When TbMg3 (space group Fm-3m) is calculated with r2SCAN (remark: 4f moments left out), the net spin moment is 0.0 μB/atom.
When Zn4In3GaAs4Te4 (space group Cm) is calculated with HSE06, the computed Eg is 1.3 eV.
When CrV2Te3 (space group Cmcm) is calculated with r2SCAN+rVV10, the density ρ is 6.53 g/cc, the ΔE vs. competing phases is 45 meV atom⁻¹, the cohesive energy per atom is 4.03 eV atom⁻¹ and the DOS at the Fermi level is 0.15 per eV per atom.
We ran r2SCAN on Y2CoIn (space group Cmcm) and found that its net spin moment is 0.0 μB/atom.
When a ThBi(110) slab (space group P4/nmm) is calculated with optB86b-vdW, the WF is 3.7 eV.
We ran r2SCAN on monoclinic dicopper tin trisulfide and found that its shear modulus is 29 GPa and its elastic modulus is 78 GPa.
When Ag3InF6 (space group P-31c) is calculated with r2SCAN+rVV10, the net spin moment is 0.0 μB/atom.
When yttrium monoaluminate (YAlO3) (space group Pnma) is calculated with HSE06, the HSE06 bulk modulus is 210 GPa, the shear modulus (HSE06) is 125 GPa and the Young's modulus calculated with HSE06 is 314 GPa. Experimentally, it has a bulk modulus of 192 GPa (isothermal equation of state from diffraction to 8.8 GPa).
When Ca16Si3BiSbTe7 (space group P1) is calculated with r2SCAN, the ΔHf is -1.3 eV atom⁻¹.
When Ba15Sc16Ir4O45 (space group C2/m) is calculated with r2SCAN, the average volume per atom is 14 Å³ per atom.
When marcasite-type sodium hyperoxide is calculated with r2SCAN+rVV10, the largest atomic magnetic moment is 0.31 Bohr magnetons, the magnetization is 0.00 T and the magnetic energy difference ΔE = E_other − EFM (lowest-energy other order) is -10 meV per magnetic atom.
When Al2GeTe2 (space group P-3m1) is calculated with r2SCAN+rVV10, the density ρ is 4.31 g/cc, the ΔE vs. competing phases is 2 meV atom⁻¹ and the cohesive energy per atom is 3.68 eV atom⁻¹.
When a MnRhGe(112) slab (space group Pnma) is calculated with r2SCAN, the surface energy is 1.5 J m-2.
When Ge2Ta9S6 (space group P-62m) is calculated with r2SCAN, the net spin moment is 0.0 μB/atom.
We ran HSE06, as a correction to r2SCAN+rVV10 on a KBaTeF(001) slab (space group P4/nmm) and found that its HSE06 E_vac − E_VBM at the most stable surface is 3.32 eV and its E_vac − EC (HSE06) is 0.38 eV.
We ran PBEsol on Cu24Al7Sn (space group Fm-3m) and found that its net spin moment is 0.0 μB/atom.
We ran r2SCAN on a CsCl-type TiRe(210) slab and found that its surface energy is 3.1 J m-2.
We ran r2SCAN on Li7Ti12CuB32Cl (space group R3m) and found that its shear modulus is 76 GPa and its elastic modulus is 183 GPa.
When SnN2 (space group Pa-3) is calculated with r2SCAN (remark: no self-trapped carrier was found), the hole self-trapping energy is 0.00 eV.
When V2Tc2Si (space group I4/mmm) is calculated with r2SCAN, the density ρ is 8.20 g/cc, the ΔE vs. competing phases is 113 meV atom⁻¹, the cohesive energy per atom is 5.80 eV atom⁻¹ and the DOS at the Fermi level is 0.36 per eV per atom.
We ran r2SCAN on a HfTa3Ni2(010) slab (space group Fmm2) (nonmagnetic calculation) and found that its surface energy is 2.7 J m-2.
When Tl2Mg12Zn12Te13Se13 (space group R3) is calculated with HSEsol, the computed Eg is 1.2 eV.
When InSn4Te2 (space group R3m) is calculated with r2SCAN, the net spin moment is 0.0 μB/atom.
When Ba4Pm2Cu5TaO14 (space group P4/mbm) is calculated with r2SCAN (remark: 4f moments left out), the largest atomic magnetic moment is 0.50 Bohr magnetons, the magnetization is 0.00 T, the unsigned degree of spin polarisation at EF is 0.00 % and the magnetic energy difference ΔE = E_other − EFM (lowest-energy other order) is -64 meV per magnetic atom.
We ran r2SCAN+rVV10 on KBiSe2 (space group C2/c) and found that its B0 is 22 GPa.
We ran r2SCAN on Mn5Al8 (space group I-43m) and found that its B0 is 105 GPa.
When BaLa3Ru7IrB8 (space group P-1) is calculated with r2SCAN, the specific surface energy of the easiest face in its most favourable termination is 0.41 J m-2 and the WF of the most easily formed facet in its most stable termination is 1.90 eV.
When ScZr2V3N3 (space group Pmmn) is calculated with r2SCAN, the shear modulus is 140 GPa and the elastic modulus is 347 GPa.
We ran r2SCAN on NbGaSi (space group Fdd2) and found that its density ρ is 6.80 g/cc, its ΔE vs. competing phases is 96 meV atom⁻¹, its cohesive energy per atom is 5.03 eV atom⁻¹ and its DOS at the Fermi level is 0.30 per eV per atom.
When NaLa2NS2 (space group P-3m1) is calculated with r2SCAN, the average volume per atom is 23 Å³ per atom.
We ran r2SCAN+rVV10 on Mg18GeSe6S13 (space group R3) and found that its ΔHf is -1.5 eV atom⁻¹.
When Sr2Si3O8 (space group P21/c) is calculated with r2SCAN, the density ρ is 3.50 g/cc, the ΔE vs. competing phases is 19 meV atom⁻¹ and the cohesive energy per atom is 6.30 eV atom⁻¹.